Calculations on wurtzite mercury selenide with DFT-LDA yield a volume of 28.0 Å³/atom. In experiments on HgSe (F-43m), the volume is 27.98 Å³/atom (diffraction). With HSE, we obtain for K$_{2}$LiScBr$_{6}$ in P4/mbm a computed band gap of 2.45 eV. Calculations on PbCdF$_{4}$ in P4/mmm with DD-r2SCANH yield a computed smallest direct gap of 6.811 eV. Calculations on AuAgIn2 in P3m1 (at 3 GPa) with r²SCAN yield a lattice constant a of 3.137 Å, a lattice constant c of 9.551 Å, a density of 10.90 g/cm³, a mean distance to the nearest neighbour of 2.884 Å, a shortest distance from In to its first shell of neighbours of 2.904 Å and a longest distance from In to its first shell of neighbours of 3.301 Å. With r²SCAN, we obtain for Sc$_{2}$GeN in P6$_{3}$/mmc a lattice constant a of 3.249 Å, a lattice constant c of 13.49 Å, a density of 4.754 g/cm³ and a mean distance to the nearest neighbour of 2.392 Å. Calculations on Ag3Sn2Sb in P4/mmm with DFT-LDA (remark: doubtful: it includes the strain energy of another functional's geometry) yield an energy of formation of 0.14 eV/atom. Calculations on CrZn$_{3}$Se$_{4}$ in P$\bar{4}$3m (antiferromagnetic order between adjacent (001) planes) with r2SCAN-L yield a density of states within about 0.4 eV of the Fermi level of 0.517 states/eV per atom and a largest spin moment on one atom of 3.487 μB. Calculations on CaMnSb$_{2}$ in P4/nmm with HSE yield a computed band gap of 0.00 eV. With HSE, we obtain for Sc$_{2}$NO in R$\bar{3}$m (remark: doubtful: it includes the strain energy of another functional's geometry) an energy of formation of -2.66 eV/atom. Calculations on rock-salt indium phosphide (+2.4% axial strain along [110] at fixed cross-section) with HSE yield a density of states within about 0.2 eV of the Fermi level of 0.430 states/eV per atom, a mean Fermi velocity of 8.063 10⁵ m/s, an energy relative to the unstrained cell of 4.111 meV/atom and a uniaxial stress, positive in tension of 3.013 GPa. Calculations on MgCd2HgS4 in P3m1 (on the lattice of MgCd2HgSe4) with DFT-LDA yield a computed smallest direct gap of 0.517 eV. Calculations on GeBiTe3 in P-31m with r2SCAN+D3(BJ) (remark: doubtful) yield a mean electron mass of 0.19 m_e. With r²SCAN, we obtain for TiTaNiSi$_{3}$ in Amm2 a density of 7.370 g/cm³, a mean distance to the nearest neighbour of 2.536 Å, a lattice constant a of 3.534 Å, a lattice constant b of 3.550 Å, a lattice constant c of 13.35 Å and a mean distance from the Ta site to its 12 nearest neighbours of 2.821 Å. Calculations on CsCl-type InLa in Pm-3m with optB88-vdW yield a density of states within about 0.2 eV of the Fermi level of 0.623 states/eV per atom, a mean Fermi velocity of 3.352 10⁵ m/s, a shear modulus (Hill average) of 19.18 GPa, a Young's modulus (Hill average) of 51.18 GPa, an elastic constant C11 of 61.40 GPa and an elastic constant C12 of 46.61 GPa. With PBEsol+SOC, we obtain for UPt$_{4}$B in P6/mmm ((11$\bar{2}$0) in-plane biaxial strain of +1.5%, no out-of-plane cell relaxation) a net moment of 0.29 μB/atom. Calculations on VMo$_{5}$ in Cmmm with HSE yield a computed band gap of 0.00 eV. With r²SCAN, we obtain for CuZnAs in P6$_{3}$mc (-4.5% biaxial strain parallel to (11$\bar{2}$0)) a density of states within about 0.2 eV of the Fermi level of 0.054 states/eV per atom, an energy relative to the unstrained cell of 35.20 meV/atom and a mean in-plane stress, positive in tension of -7.525 GPa. Calculations on R-niobium pentoxide in C2/m with vdW-DF3-opt1 yield a hole mass (harmonic mean over directions) of 1.915 m_e. With MS-PBEl, we obtain for Zn$_{2}$GaIn in Pmma (lattice parameters set to Zn$_{2}$GaAl values) a density of states within about 0.2 eV of the Fermi level of 0.282 states/eV per atom. With MS0, we obtain for La$_{2}$Zr$_{2}$S$_{7}$ in Fd$\bar{3}$m a volume of 25.1 Å³/atom. With GGA-PBEsol, we obtain for HfRu$_{2}$Cu in P4/mmm (4 GPa) a volume of 14.1 Å³/atom. With rVV10, we obtain for Nb2WReS8 in Pmm2 (Pmm2 order with 0% unlike pairs) a volume of 19.1 Å³/atom. Calculations on InB3N3Sb in Cm with r²SCAN yield a density of states within about 0.2 eV of the Fermi level of 0.171 states/eV per atom. With PET-OMAD-S (machine-learned potential), we obtain for Sr$_{2}$Zn$_{3}$Al in P$\bar{6}$m2 a shear modulus (Hill average) of 17.58 GPa, a Young's modulus (Hill average) of 45.39 GPa, an elastic constant C11 of 74.19 GPa, an elastic constant C12 of 31.30 GPa, an elastic constant C13 of 30.27 GPa and an elastic constant C33 of 32.12 GPa. With SevenNet-l3i5 (machine-learned potential), we obtain for LaIrBiO6 in P-31c an elastic constant C44 of 47.35 GPa, a Poisson's ratio (Hill average) of 0.343, a longitudinal speed of sound in a polycrystal of 4.256 km/s, a transverse speed of sound in a polycrystal of 2.079 km/s and an elastic Debye temperature of 280.5 K. With HSE, we obtain for rhombohedral Lu$_{6}$MoO$_{12}$ an energy of formation of -3.35 eV/atom. With OFR2, we obtain for MoRuGe in P-6m2 a volume of 14.4 Å³/atom. Calculations on WMoSSe$_{3}$ in P2$_{1}$/m (1.5 GPa) with r2SCAN+D3(BJ) yield a lattice constant a of 5.632 Å, a lattice constant b of 3.254 Å, a lattice constant c of 12.65 Å, a density of 7.860 g/cm³, a mean distance to the nearest neighbour of 2.458 Å and a shortest distance from Mo to its first shell of neighbours of 2.407 Å. With GGA-PBEsol, we obtain for NiPt$_{3}$ in P4/mmm (remark: not the ground state) a net moment of 0.34 μB/atom. Calculations on PtCu$_{3}$Al$_{6}$ in P3m1 with r²SCAN yield an energy of formation of -0.43 eV/atom. Calculations on MgIn$_{2}$CdCl$_{6}$ in R3 with GGA-PBEsol yield a computed band gap of 2.29 eV. With SevenNet-l3i5 (machine-learned potential), we obtain for Sn2HgSeTe2 in I4/mmm an energy of formation of -0.25 eV/atom.